DFT results

crystal  space group  case  method  result  expt.
KBiO2  C2/c  +3% biaxial strain in the (010) plane, other dimensions held  DFT-HSE06  theoretical minimum vertical band gap 2.764 eV  -
Heusler Co2FeSi  -  -3.6% axial strain in the [001] direction  MACE-MPA-0 (machine-learned potential)  strain energy per atom 5.494 meV/atom; uniaxial stress (tension positive) -4.878 GPa  -
PbO2  C2/m, no. 12  +3% axial strain in the [010] direction  WC  near-Fermi-level density of states (DOS, window half-width ≈ 0.2 eV) 0.194 states/eV per atom  -
Ag2CuAsTe4  I-4  -  DFT-PBEsol  atomic volume 28.8 Å^3/atom  -
TiRuTe  F-43m, no. 216  lattice fixed to that of TiFeTe  GW (G0W0@r2SCAN)  theoretical bandgap 1.29 eV  -
LaNi2P2  I4/mmm, no. 139  at 6 GPa  r2SCAN+rVV10  near-Fermi-level density of states (DOS, window half-width ≈ 0.2 eV) 0.350 states/eV per atom  -
Cd3AsClI2  Pm  -  DFT-HSE06  crystallographic density D_x 4.591 g cm⁻³; average distance from each atom to its closest neighbor 2.669 Å; a-axis length 7.406 Å; lattice parameter b 4.521 Å; c-axis lattice parameter 7.577 Å; β (conventional cell) 91.03 deg  -
KAlSi  P6_3/mmc, no. 194  -  DFT-PBEsol  direction-averaged hole mass m_h (harmonic mean) 0.236 m₀; G_H 24.55 GPa; aggregate Young's modulus Y (VRH) 59.61 GPa; elastic stiffness constant C11 114.3 GPa; elastic stiffness constant C12 35.22 GPa  -
Sr2CN2F2  P-3m1, no. 164  -1% axial strain in the [1-100] direction  DFT-r2SCAN  lowest optical-branch frequency at the BZ center (negative for an imaginary mode) 69.60 1/cm  -
BaCrF6  R-3m  -  r2SCAN+SOC  near-Fermi-level density of states (DOS, window half-width ≈ 0.2 eV) 0.631 states/eV per atom; highest spin magnetic moment among all atomic sites 1.999 μ_B; maximum absolute local orbital moment 0.155 μ_B  -
Zr2PdNiCu2In2  P-4m2  -  DFT-PBEsol  ΔH_f -0.45 eV atom⁻¹  -
β-Si3N4  P63/m  +2% uniaxial strain along [0001]  DFT-r2SCAN  atomic volume 10.5 Å^3/atom  unstrained Si3N4 (P63/m): volume = 10.40 Å³/atom (295 K, diffraction)